First-principles data

crystal & space group & functional & result & experiment \\
\hline
MnVF4 & Cmmm & r2SCAN+U & bulk modulus 99 GPa & - \\
Li2SnS3 & C2/c & r2SCANh & volume 18.1 Å³ per atom & volume 18.06 Å³/atom (296 K, diffraction) \\